Computed values

formula, space group, case, functional, calculated minimum direct energy gap [eV], measured
Zn₄SSeTe₂, #156, -, revPBE, 0.410, -
Cd₅SnS₅Se, #156, at p = 0.5 GPa, PBEsol0, 2.141, -
MoWS₂Se₂, #187, -, LAK, 1.295, "MoWS2Se2 (alloy, P63/mmc): optical gap 1.74 eV (nanostructure, UV-Vis absorbance)"
InGaAlP₃, #156, at the lattice parameters of InGaAlAs₃, DFT-PBEsol, 0.586, -
Ge6SSe2Te3, C2, -, HSE06@PBE, 0.627, -
BaMg2Bi2, P-3m1, -, GW (G₀W₀@PBE), 1.059, -
Ge3Si3N8, C2, -3% uniaxial strain along [001], DFT (LDA), 3.052, -
LaYSc2In2N6, C2, at 2 GPa, DFT-PBEsol, 1.142, -
zinc-blende CuCl, -, uniaxial [110] strain of +4.5%, GW (G₀W₀@PBE), 1.401, "unstrained CuCl (γ, F-43m): band gap 3.39 eV"
Y₂ScInN₄, #10, -, GW (G₀W₀@PBE), 1.470, -
wurtzite MgO, -, "(112̄0) biaxial strain, ε = +1%", DFT-PBEsol, 3.353, unstrained MgO (Fm-3m): band gap 7.6 eV
α-Si₃N₄, -, "(101̄0) biaxial strain, ε = +2.4%", GFN1-xTB (tight binding), 4.673, "unstrained Si3N4 (P31c): optical gap 5.6 eV (powder, diffuse reflectance edge)"
Rb2Au2I5Cl, Cm, -, HSE06@PBE, 1.134, -
ordered WS₀.₅Se₁.₅, #156, "-1.5% strain along [11̄00], no Poisson relaxation", GW (G₀W₀@PBE), 1.875, -
ilmenite-type MgSnO3, R-3, -1.5% biaxial strain in the (0001) plane, PBE0@PBE, 5.480, -
ScPb₂TaO₆, #25, "-3% strain along [100], no Poisson relaxation", mBJ, 3.807, -
half-Heusler TiCoAs, #216, at p = 5 GPa, DFT-PBEsol, 2.150, -
Zn2Sc3AlO8, R-3m, on the lattice of Zn2Ga3AlO8, DFT-PBEsol, 3.599, -
Ba₄GaTaO₈, #12, "+3.6% strain along [100], no Poisson relaxation", HSE06@PBE, 5.038, -
ordered GaP₀.₂As₀.₈, #160, -, HSE03, 1.393, "GaP0.2As0.8 (alloy, F-43m): band gap 1.67 eV (polycrystal, 1e+17 carriers per cm³, 300 K, direct, electroreflectance)"
CdZn₅S₄Se₂, #156, -, HSE06@PBE, 2.273, -
CsSnCl2Br, P4/mmm, "+3% biaxial strain in the (001) plane, other dimensions held", HSE06@PBE, 1.516, "unstrained CsSnCl2Br (alloy, Pm-3m): band gap 2.42 eV (diffuse reflectance)"
antiperovskite Ca3SnO, Pm-3m, +0.75% biaxial strain in the (001) plane, DFT-HSE06, 0.372, -
GaAl4PAs4, R3m, +1% biaxial strain in the (0001) plane, DFT-PBE, 1.155, -